Computed values

Mn$_2$PdCo$_3$ (P3m1) by PBE (remark: doubtful: the cell isn't fully relaxed) → net magnetic moment 0.96 μB/atom
FeMo$_2$ (Fmmm), +3% [001] uniaxial strain by vdW-DF-C09 → net magnetic moment 0.72 μB/atom
TiSi2C2Sn (Imm2) by r2SCAN → net magnetic moment 0.22 μB/atom
HfCoNiSi2 (I-4m2), +1.5% biaxial strain in the (100) plane by PBEsol → net magnetic moment 0.08 μB/atom
GaFe$_2$O$_4$ (Imma), biaxial ε$_∥$ = -1%, (100) plane by PBEsol → net magnetic moment 0.08 μB/atom; vs measured: unstrained GaFe2O4 (spinel, Fd-3m): saturation moment per atom 0.667 μB (slowly cooled)
cubic perovskite rubidium trifluoromanganate (Pm$\bar{3}$m), keeping the KMnF$_3$ lattice by PBE+U → net magnetic moment 0.00 μB/atom
TlCrMn2O6 (P21/c) by r2SCAN → net magnetic moment 1.10 μB/atom
ferrous telluride (Cmme), biaxial ε$_∥$ = -1.2%, (001) plane by rev-vdW-DF2 → net magnetic moment 0.00 μB/atom
Mn$_2$La$_2$O$_3$Se$_2$ (I4/mmm), magnetic ordering: ferromagnetic by PBE → net magnetic moment 1.08 μB/atom
IrFe2Ni (P3m1) by r2SCAN → net magnetic moment 1.75 μB/atom
Nb$_4$TaCrN$_6$ (P3m1) by LDA → net magnetic moment 0.00 μB/atom
α′-FeCo, at p = 15 GPa by PBE → net magnetic moment 2.23 μB/atom; vs measured: FeCo (Pm-3m): net moment 2.42 μB/atom (at room temperature, by vibrating sample magnetometry, on an annealed powder)
VBiSe$_4$ (P$\bar{6}$m2) by LDA → net magnetic moment 0.13 μB/atom
MnCo7 (Cmm2), +1% uniaxial strain along [100] by PBE → net magnetic moment 1.71 μB/atom
CoFe$_2$Mo$_3$C (Fd$\bar{3}$m) by PBE → net magnetic moment 0.00 μB/atom
PbCrO3 (Pm-3m) by PBE (remark: not the ground state) → net magnetic moment 0.40 μB/atom